According to LDA, the (110) surface of RhNiAl<sub>2</sub> (#123) (6.3 Å film) has a mean density of states in a window of roughly ±0.2 eV centred on E<sub>F</sub> of 0.487 states/eV per atom.
At the HSE06@PBE level, chalcopyrite AgAlSe2 (I-42d) shows a calculated lowest direct band-gap energy E<sub>dir</sub> of 2.201 eV. Experiment gives it a band gap of 2.55 eV (chalcopyrite).
At the Stillinger-Weber (force field) level, ordered CdSe<sub>0.25</sub>S<sub>0.5</sub>Te<sub>0.25</sub> (#6) shows a B<sub>0</sub> of 54 GPa.
At the MACE-MPA-0 (machine-learned potential) level, Sc<sub>3</sub>InO<sub>6</sub> (#7) shows a volume per atom of 12 Å³ per atom.
At the HSE03 level, Sr2PbBaHF7 (Pm) (remark: doubtful: it includes the strain energy of another functional's geometry) shows a formation energy referenced to the Amm2 phases of Sr<sub>3</sub>BaHF<sub>7</sub> and Pb<sub>3</sub>BaHF<sub>7</sub> of -12.50 meV/atom.
According to PET-OMat-S (machine-learned potential), ordered Hf<sub>0.5</sub>Zr<sub>0.5</sub>TiN (#65) has a G<sub>VRH</sub> of 87.60 GPa, an E<sub>VRH</sub> of 227.1 GPa, a ν<sub>VRH</sub> of 0.296, a v<sub>L</sub> (polycrystal) of 6.267 km/s, a transverse elastic wave velocity in the polycrystal of 3.371 km/s and a Θ<sub>D</sub> (elastic) of 463.5 K.
At the PBE level, the (110) surface of Hf<sub>2</sub>TiCN<sub>2</sub> (#139) (8.9 Å film) shows a WF of 2.7 eV.
At the r2SCAN level, the (11-20) surface of NiCo<sub>2</sub>Si<sub>6</sub> (#164) (7.5 Å film) shows an avg. NN distance r<sub>NN</sub> of 2.292 Å, a geometric slab thickness excluding atomic radii of 5.791 Å and a shortest interatomic distance d<sub>min</sub> of 2.257 Å.
At the LDA level, the (0001) surface of hcp Co (P63/mmc) (6.0 Å film) (remark: doubtful: it includes the strain energy of another functional's geometry) shows a γ<sub>surf</sub> of 3.2 J/m2. Experiment gives Co (β (HCP), P63/mmc) a mean surface energy of 2.1 J/m².
At the PBE level, VCrPt<sub>4</sub> (#12) (remark: not the ground state) shows a magnetic moment of 0.2 μB/atom.
At the PBE level, the (001) surface of galena (PbS) (Fm-3m) (15.0 Å film) shows an avg. NN distance r<sub>NN</sub> of 2.864 Å, a geometric slab thickness excluding atomic radii of 11.82 Å and a shortest interatomic distance d<sub>min</sub> of 2.820 Å.
According to PBEsol, the (100) surface of ordered Ti<sub>0.5</sub>Zr<sub>0.5</sub> (#59) (9.2 Å film) has a mean density of states in a window of roughly ±0.2 eV centred on E<sub>F</sub> of 1.381 states/eV per atom.
At the PBEsol level, the (11-20) surface of HgAs<sub>2</sub>O<sub>6</sub> (#162) (9.9 Å film) shows an electron affinity (EA) of 5.2 eV.
According to LDA, the (001) surface of alpha-moly disilicide (#139) (11.7 Å film) has a WF of 4.5 eV. In experiments on MoSi2 (I4/mmm), the work function is 4.73 eV.
According to r2SCAN, a neutral In-site vacancy (V<sub>In</sub>) in Ca<sub>4</sub>In<sub>2</sub>N (#141) (28-atom cell) has a mean density of states in a window of roughly ±0.4 eV centred on E<sub>F</sub> of 0.336 states/eV per atom.
At the PET-OMat-S (machine-learned potential) level, a neutral Te-site vacancy (V<sub>Te</sub>) (next to 3 Bi) in a sheet of MnBi<sub>2</sub>Te<sub>4</sub> (28-atom cell, from the pure elements) shows a defect formation energy of 1.3 eV.
At the LDA level, the (111) surface of dicesium tin hexaiodide double perovskite (7.0 Å film) shows an ionisation energy of 5.9 eV. When Cs2SnI6 (Fm-3m) is measured, the ionisation energy is 5.92 eV (approximate value, X-ray photoelectron spectroscopy).
At the HSE06+D3(BJ) level, Ti incorporated on the Ta sublattice (Ti<sub>Ta</sub>) in ferroelectric lithium metatantalate (1 in 8) shows a calculated maximum gap around the Fermi energy of 4.647 eV, a calculated ε(lowest unoccupied) − ε(highest occupied) of 0.000 eV, a M<sub>tot</sub> per cell of 1 μB and a largest atomic spin magnetic moment of 0.217 μB. In experiments on undoped LiTaO3 (R3c), the band gap is 4.8 eV.
At the SevenNet-0 (machine-learned potential) level, MgGe<sub>2</sub>O<sub>5</sub> (#7) shows a B<sub>0</sub> of 78 GPa.
According to PET-OMAD-S (machine-learned potential), Hf<sub>2</sub>N<sub>2</sub>S (#194) has a B<sub>0</sub> of 175 GPa.
According to PBEsol, MnCoSi (#62) has a volume per atom of 11 Å³ per atom. When MnCoSi (Pnma) is measured, the volume is 12.34 Å³/atom (diffraction).
According to revPBE+D3, a two-dimensional crystal of Hg<sub>3</sub>AsSe<sub>4</sub>I (#186) (1 layer) (remark: doubtful) has an electron affinity (EA) of 3.4 eV.
At the LAK level, AgIr (#123) shows a mean density of states in a window of roughly ±0.4 eV centred on E<sub>F</sub> of 0.591 states/eV per atom and a spin polarization near E<sub>F</sub> of -45.45 %.
According to HSE06, the (11-20) surface of YAlN<sub>2</sub> (#166) (9.6 Å film) has a calculated lowest direct band-gap energy E<sub>dir</sub> of 2.426 eV.
At the MACE-MPA-0 (machine-learned potential) level, CaRuO3 (I4/mcm) shows a volume per atom of 12 Å³ per atom. Measurements on CaRuO3 (Pnma) find a volume of 11.29 Å³/atom (diffraction).
According to PBE, the (110) surface of face-centered cubic titanium (5.7 Å film) has a mean density of states in a window of roughly ±0.2 eV centred on E<sub>F</sub> of 1.802 states/eV per atom.
At the PBE level, LiNbO3-type ScFeO<sub>3</sub> shows a largest atomic spin magnetic moment of 3.699 μB. Measurements on it find an ordered moment of 3.71 μB (for Fe, roughly, at 5 K).
At the r2SCAN level, a neutral Mo vacancy (3-fold site) in HfMoN2 (P3) (36-atom cell) shows a mean density of states in a window of roughly ±0.4 eV centred on E<sub>F</sub> of 0.268 states/eV per atom.
According to HSE06@PBE, the (110) surface of zinc(II) chloride (#122) (9.7 Å film) has an electron affinity (EA) of 3.5 eV.
At the PBEsol level, TiHfCN (#160) shows a mean density of states in a window of roughly ±0.4 eV centred on E<sub>F</sub> of 0.278 states/eV per atom.
At the PBEsol level, a neutral B-on-P antisite (3-fold site) in InBP2 (P3m1) (36-atom cell) shows a mean density of states in a window of roughly ±0.4 eV centred on E<sub>F</sub> of 0.138 states/eV per atom.
According to PBEsol, the (010) surface of PtZnGa<sub>2</sub>Al<sub>2</sub> (#160) (6.3 Å film) has a mean density of states in a window of roughly ±0.2 eV centred on E<sub>F</sub> of 0.467 states/eV per atom.